DFT results

compound & symmetry & theory & calculated band gap [eV] & experimental value \\
\hline
Cl$_6$FeKNi & P2$_1$/m & r²SCAN+U+rVV10 & 1.80 & - \\
Lu2ZnSe4 & Fd-3m & HSE06+D3 & 1.05 & - \\
NaLuF$_4$ (sodium lutetium fluoride) & P3 & DFT-HSE06 & 9.55 & - \\
F$_4$FeMn & Pm & r²SCAN+U & 2.31 & - \\
F$_3$KMo & I4/mcm & DFT-HSE06 & 2.25 & - \\
TlBr (thallium(I) bromide) & I4$_1$/a & DFT-HSE06 & 3.23 & TlBr (Pm-3m): band gap = 2.68 eV \\
Ca$_5$Cl$_{10}$Sb$_2$Te$_3$ & R$\bar{3}$m & DFT-HSE06 & 1.14 & - \\
AgBP$_4$Si$_2$ & I$\bar{4}$ & HSEsol & 1.02 & - \\
S$_3$Sc$_2$SeZn & R$\bar{3}$m & DFT-HSE06 & 1.27 & - \\
Lu3O4I & P4/mmm & DFT-HSE06 & 2.73 & - \\
FNSrZn & P4/nmm & DFT-HSE06 & 2.51 & - \\
Cr$_3$C$_2$ (chrome carbide) & Cmcm & DFT-PBE & 0.00 & Cr3C2 (Pnma): band gap = 0 eV (metallic, no gap) \\
antifluorite Li2Se & Fm-3m & r²SCANh & 4.00 & - \\
Ca$_3$N$_4$U & I4/mmm & DFT-HSE06 & 2.59 & - \\
AgF$_2$Li & R$\bar{3}$m & DFT-HSE06 & 3.39 & - \\
Ba$_2$BiMgSb & Cmc2$_1$ & DFT-HSE06 & 1.22 & - \\
rock salt rubidium chloride & - & evGW0 & 8.68 & band gap = 8.2 eV (NaCl type) \\
AsFeZr & P$\bar{6}$2m & DFT-r2SCAN & 0.00 & - \\
Au$_3$Cl$_6$In & R$\bar{3}$ & HSEsol & 3.69 & - \\
Cl$_3$GeNa & R$\bar{3}$ & DFT-HSE06 & 4.60 & - \\
Li$_2$MgS$_2$ & P6$_3$mc & DD-r²SCANH & 5.81 & - \\
K2AgFeF6 & Fm-3m & DFT-r2SCAN & 1.29 & - \\
Ru$_2$Sb & Fm$\bar{3}$m & r²SCAN+rVV10 & 0.00 & - \\
AlF$_7$ScTl & P$\bar{1}$ & DFT-HSE06 & 5.56 & - \\
LiLu5Ti2O12 & Cc & r²SCANh & 4.73 & - \\
marcasite-type MnSb2 & Pnnm & DFT-HSE06 & 0.00 & - \\
Rb2NiPtCl6 & Fm-3m & r²SCAN+rVV10 & 0.20 & - \\
SrBeF$_4$ (strontium fluoroberyllate) & I4$_1$/amd & DFT-r2SCAN & 8.45 & - \\
CrWCl6 & P2/m & r²SCAN+U & 1.96 & - \\
cesium silver bismuth chloride double perovskite & - & HSEsol & 2.67 & optical gap = 2.61 eV (UV-vis absorption) \\
CaLu2O2F4 & P-3m1 & DD-r²SCANH with spin-orbit coupling & 8.66 & - \\
AsNaS$_2$ & C2/c & DFT-PBE & 1.41 & AsNaS2 (P21/c): band gap = 2.23 eV \\